SnPtSe4 (tin platinum selenide) (space group #10), at 6 GPa by PBE+D3(BJ) => atomic volume 20.3 Å³/atom
Ni (space group Fm-3m) by PBE => atomic volume 10.9 Å³/atom; vs measured: volume 10.94 Å³/atom (293 K, diffraction)
B1 lead monotelluride, biaxially strained by +1.6% in the (111) plane by GFN1-xTB (tight binding) => atomic volume 30.4 Å³/atom; vs measured: unstrained PbTe (Fm-3m): volume 33.60 Å³/atom (diffraction)
Sb (space group Im-3m) by r²SCAN => atomic volume 26.9 Å³/atom; vs measured: Sb (R-3m): volume 30.21 Å³/atom (299 K, diffraction)
YVO4 (space group I41/amd) by MACE-MPA-0 (machine-learned potential) => atomic volume 13.9 Å³/atom; vs measured: volume 13.28 Å³/atom (diffraction)
PtNi3Si4 (space group R3) by r²SCAN => atomic volume 12.0 Å³/atom
MgZn3S2Se2 (space group P3m1) by LDA => atomic volume 21.1 Å³/atom
SiGe5P8 (space group #6) by LDA => atomic volume 21.6 Å³/atom
Sb2B3N5 (space group #160), [0001] axis strained uniaxially by +2% by PBEsol => atomic volume 9.6 Å³/atom
orthorhombic perovskite sodium trifluoromanganate by PBE+U => atomic volume 13.3 Å³/atom; vs measured: volume 12.76 Å³/atom (diffraction)
Mg2CdZnO4 (magnesium cadmium zinc oxide) (space group #166) by PBEsol => atomic volume 10.3 Å³/atom
Ga4In4As7Sb (space group #38), [100] axis strained uniaxially by -2.4% by PET-OMat-S (machine-learned potential) => atomic volume 27.1 Å³/atom
AuAlN2 (space group R3m) by PBEsol => atomic volume 12.3 Å³/atom
W2TeMoO12 (space group #47) by SevenNet-0 (machine-learned potential) => atomic volume 14.2 Å³/atom
intermetallic PtHg2 (space group #123), [110] axis strained uniaxially by +1.5% by vdW-DF2 => atomic volume 25.5 Å³/atom; vs measured: unstrained PtHg2 (P4/mmm): volume 21.33 Å³/atom (diffraction)
ilmenite magnesium metastannate, biaxially strained by -1.5% in the (0001) plane by rigid-ion Morse (force field) => atomic volume 11.2 Å³/atom
Cr12AsP6 (space group P-6) by PBE => atomic volume 12.2 Å³/atom
Sn2GeSiO8 (space group #12) by PBEsol => atomic volume 10.3 Å³/atom
intermetallic TiW5 (space group #65), at 3 GPa by PBEsol => atomic volume 15.5 Å³/atom
CsLi3S2 (cesium lithium sulfide) (space group #164), biaxially strained by +2% in the (0001) plane by PBE => atomic volume 34.2 Å³/atom
Re2MoO9 (rhenium molybdenum oxide) (space group #139), ordered, space group I4/mmm, 67% unlike pairs by LDA => atomic volume 13.1 Å³/atom
intermetallic Li2Ga (space group #63), biaxially strained by +0.5% in the (010) plane by r²SCAN (remark: doubtful) => atomic volume 15.2 Å³/atom; vs measured: unstrained Li2Ga (Cmcm): volume 15.83 Å³/atom (diffraction)
Sn3SSe5 (space group P3m1), +2% biaxial strain in the (0001) plane by PBE+D3(BJ) => atomic volume 25.4 Å³/atom
KCsGe2Cl6 (space group #123), at 1.5 GPa by PBEsol => atomic volume 26.4 Å³/atom
wurtzite aluminium antimonide (space group #186) by optB88-vdW => atomic volume 30.2 Å³/atom; vs measured: AlSb (F-43m): volume 28.86 Å³/atom (diffraction)
Ga3AlAs4 (gallium aluminum arsenide) (space group #156), [0001] axis strained uniaxially by +0.75% by MACE-MPA-0+D3(BJ) (machine-learned potential) => atomic volume 23.0 Å³/atom
Mg2SbI (space group #187), at 0.5 GPa by PBEsol => atomic volume 27.7 Å³/atom
Hf3Al3C5 (hafnium aluminum carbide) (space group #194) by r²SCAN+SOC => atomic volume 11.9 Å³/atom
TaRe2 (space group I4/mmm) by PET-OMat-S (machine-learned potential) => atomic volume 16.0 Å³/atom
NiPdGeSi (space group #31), biaxially strained by +1% in the (100) plane by PET-OMat-S (machine-learned potential) => atomic volume 14.5 Å³/atom
MoPtS4 (space group P-6m2) by GFN1-xTB (tight binding) (remark: doubtful: it relaxed to a cell whose proportions differ from the given one's by over 8%) => atomic volume 17.2 Å³/atom
Al2AsP (space group #11) by PET-MAD-S 1.6 (machine-learned potential) => atomic volume 22.5 Å³/atom